Simulation summary

r²SCAN run on cristobalite-type BPO4 (space group I-4) finished: compression modulus = 64 GPa; vs experiment: bulk modulus = 56 GPa (powder, high-pressure X-ray diffraction)
GGA-PBE run on KCuZrS3 (space group Cmcm) finished: computed lowest direct bandgap = 0.62 eV; vs experiment: optical gap = 1.4 eV (at an unstated temperature, by diffuse reflectance, on a powder)
r²SCAN run on Sr₃Lu₂O₂F₈ (space group No. 12) finished: magnetic moment per atom = 0.00 Bohr magnetons per atom
r²SCAN run on L12 Pt₃Sn (space group No. 221) finished: magnetic moment per atom = 0.00 Bohr magnetons per atom
DD-r²SCANH run on BeBO₂F (space group No. 33) finished: computed energy gap = 12.04 eV
r²SCAN+U run on CoMnFe2O6 (space group R3) finished: Js = 0.47 T, ferromagnetic stabilization energy relative to the lowest competing magnetic order = -79 meV per magnetic atom
HSEsol run on Ba3Cu2Ge7S18 (space group P1) finished: magnetic moment per atom = 0.00 Bohr magnetons per atom
HSE run on LiMn₂SbO₆ (space group No. 146) finished: Eg (HSE06) = 2.44 eV
r²SCAN+U run on KAgCrF₆ (space group No. 10) finished: largest atomic magnetic moment = 2.39 μB, Js = 0.00 T, ferromagnetic stabilization energy relative to the lowest competing magnetic order = -33 meV per magnetic atom
HSE run on cesium tungstate (Cs₂WO₄) (space group No. 227) finished: computed lowest direct bandgap = 5.36 eV
HSEsol run on AgAlGeSe4 (space group I-4) finished: atomic volume = 24.5 A^3/atom
r²SCAN+U run on CoMn₃O₄ (space group No. 6) finished: formation energy per atom = -1.78 eV/atom
PBEsol+DMFT at 600 K with U = 7.4 eV and a fixed double counting, paramagnetic run on LaNi₈ (space group No. 166), u: 7.4, double counting: fixed, kelvin: 600 finished: DMFT gap in the paramagnetic phase = 0.0 eV, m*/m_band (DMFT) = 1.9, Sommerfeld coefficient γ per formula unit from DMFT = 66.7 mJ/(mol K²), max. long-lived local moment mz (DMFT, PM phase) = 0.5 μB, maximum root-mean-square z component of the instantaneous local moment in DMFT = 1.06 μB
r²SCAN+U run on Sr₂NbVO₆ (space group No. 87) finished: formation energy per atom = -3.18 eV/atom
r²SCAN run on Ru₂VSi (space group No. 225) finished: compression modulus = 272 GPa
r²SCAN run on Y₂BiAs (space group No. 141) finished: formation energy per atom = -1.41 eV/atom
r²SCAN+U run on NiFeO(AsO4) (space group C2/c) finished: mass per unit volume = 4.76 g/cm3, decomposition energy (negative if stable) = 26 meV atom⁻¹
GGA-PBE run on NdRuSi₃ (space group No. 107) finished: mass per unit volume = 6.14 g/cm3, decomposition energy (negative if stable) = -6 meV atom⁻¹, electronic density of states at the Fermi level N(EF) = 0.36 per eV per atom
r²SCAN+U run on MnTiCl₄ (space group No. 15) finished: largest atomic magnetic moment = 4.42 μB, Js = 0.00 T, ferromagnetic stabilization energy relative to the lowest competing magnetic order = -69 meV per magnetic atom
r²SCAN+U run on KV₈O₂₀ (space group No. 25) finished: atomic volume = 13.5 A^3/atom
r²SCAN run on PbHfF₆ (space group No. 11) finished: formation energy per atom = -3.53 eV/atom
GGA-PBE run on NiFeS4 (space group P21/c) finished: magnetic moment per atom = 0.00 Bohr magnetons per atom
DD-RSH-CAM with spin-orbit coupling run on rhombohedral CsGeBr3 (space group R3m) finished: computed smallest vertical gap relative to the band gap Eg, both from DD-RSH-CAM = 0.00 eV
r²SCAN+rVV10 run on Li₂MgF₄ (space group No. 166) finished: mass per unit volume = 2.44 g/cm3, decomposition energy (negative if stable) = 159 meV atom⁻¹, cohesive energy (E_coh) = 4.56 eV/atom